tetragonal TaO2F (space group P4/mbm)
functional: r2SCAN
ΔEf: -3.2 eV/atom

orthorhombic Sc2Si (space group Pnma)
functional: r2SCAN
ΔEf: -0.7 eV/atom

PrIr4Hg2B2 (space group P6/mmm)
functional: r2SCAN
ΔEf: -0.4 eV/atom

GeS2 (space group Fdd2)
functional: HSE06
ΔEf: -0.4 eV/atom
measured: GeS2 (P21/c): formation enthalpy -125 kJ/mol (at 298 K, by fluorine bomb calorimetry)

HoSc7Se2 (space group Pma2)
functional: r2SCAN
ΔEf: -0.7 eV/atom

cubic Ni2SiO4 (space group Fd-3m)
functional: r2SCAN+U
ΔEf: -2.0 eV/atom
measured: formation enthalpy -1390 kJ/mol, or -2.058 eV/atom (powder, 298.15 K)

Rh2NiAl (space group Fm-3m)
functional: r2SCAN
ΔEf: -0.6 eV/atom

tetragonal KBaMn3As3 (space group P4/nmm)
functional: r2SCAN+rVV10
ΔEf: -0.9 eV/atom

Ag5IF4 (space group C2/m)
functional: r2SCAN
ΔEf: -1.0 eV/atom

tetragonal SmPt3Ge (space group P4mm)
functional: r2SCAN
ΔEf: -1.0 eV/atom

rhombohedral AgNb3VS8 (space group R3m)
functional: r2SCAN+rVV10
ΔEf: -1.1 eV/atom

orthorhombic TiO2 (space group Pbca)
functional: r2SCAN
ΔEf: -3.3 eV/atom
measured: TiO2 (phase not stated): formation enthalpy -944.7 kJ/mol (298 K)

Sc3Hf2Sn3 (space group P63/mcm)
functional: r2SCAN
ΔEf: -0.6 eV/atom

orthorhombic K2In(HF2)S2 (space group C2221)
functional: r2SCAN+rVV10
ΔEf: -1.8 eV/atom

hexagonal Ti4Au2AlN2 (space group P63/mmc)
functional: r2SCAN
ΔEf: -1.1 eV/atom

Y7Ni8TiOF39 (space group P2)
functional: r2SCAN+U
ΔEf: -3.4 eV/atom

GeNb3S6 (space group P6322)
functional: r2SCAN+rVV10
ΔEf: -1.1 eV/atom

Mg10Sb2Te7 (space group Imm2)
functional: r2SCAN+rVV10
ΔEf: -0.9 eV/atom

tetragonal PdF2 (space group I4/m)
functional: r2SCAN
ΔEf: -1.4 eV/atom
measured: PdF2 (phase not stated): formation enthalpy -468.6 kJ/mol (298.15 K)

Zn3PtW4O16 (space group P-1)
functional: r2SCAN+U
ΔEf: -1.9 eV/atom

tetragonal NaTiSiSb (space group P4/nmm)
functional: r2SCAN+rVV10
ΔEf: -0.4 eV/atom

trigonal CdGe5Te6 (space group P3m1)
functional: r2SCAN+D4
ΔEf: -0.1 eV/atom

triclinic Sc11Ga4SnO24 (space group P1)
functional: HSE06
ΔEf: -3.1 eV/atom

Co2NbAl (space group I4/mmm)
functional: r2SCAN
ΔEf: -0.4 eV/atom

SbO2F (space group P21/c)
functional: r2SCAN+rVV10
ΔEf: -1.8 eV/atom

tetragonal Ni2PtGa (space group P4/mmm)
functional: PBEsol
ΔEf: -0.4 eV/atom

rhombohedral La3MgRu9Rh6InAs48 (space group R-3)
functional: r2SCAN
ΔEf: -0.5 eV/atom

HfNi2Zn3 (space group P6/mmm)
functional: r2SCAN
ΔEf: -0.3 eV/atom

Ba3ZnO4 (space group Pmc21)
functional: r2SCAN
ΔEf: -2.5 eV/atom

clinoenstatite (MgSiO3) (space group P21/c)
functional: r2SCAN
ΔEf: -3.1 eV/atom
measured: formation enthalpy -1546.8 kJ/mol (clinoenstatite, 298.15 K)

NiPtZn3Si (space group F-43m)
functional: r2SCAN
ΔEf: -0.4 eV/atom

tetragonal RbYThTiO6 (space group P4/nmm)
functional: r2SCAN+rVV10
ΔEf: -3.6 eV/atom